chalcopyrite InLiSe2 in I-42d (at 300 K) was studied in r2SCAN+rVV10, where its phonon thermal conductivity along the a axis equals 6.1 W m-1 K-1, its phonon thermal conductivity along b equals 6.1 W m-1 K-1 and its κL along c equals 8.0 W m-1 K-1. In the lab, InLiSe2 (Pna21) shows a thermal conductivity of 4.9 W/(m K) (295 K).
In2ZnTe2Se2 in C2 (at 300 K) was studied in r2SCAN+rVV10, where its lattice component of thermal conductivity (κl) equals 4.2 W m-1 K-1, its kL (no isotope scattering) equals 4.2 W m-1 K-1, its phonon thermal conductivity for a grain size of 100 nm equals 2.4 W m-1 K-1, its thermal diffusivity α (lattice only) equals 3.2 mm²/s, its CV per unit volume equals 1.32 MJ/(m³ K) and its anharmonic phonon line width in % of frequency (heat-capacity-weighted average) equals 1.0.